At the GGA-PBEsol level, cubic perovskite SnPbO$_{3}$ shows an atomic volume of 13.4 Å³ per atom. Experimentally, SnPbO3 (Fd-3m) has a volume of 15.39 Å³/atom (diffraction). At the LDA level, K2MgCoH6 (space group P-3m1) (at 7.5 GPa) shows a density of electronic states g(E) within roughly 0.2 eV on either side of the Fermi level of 0.233 states/eV per atom. According to HSE06, SrBaS$_{2}$O$_{8}$ (space group P-3m1) has an atomic volume of 17.0 Å³ per atom. According to optPBE-vdW, BiAg$_{3}$O$_{4}$ (space group P-43m) has a density of electronic states g(E) within roughly 0.2 eV on either side of the Fermi level of 0.633 states/eV per atom.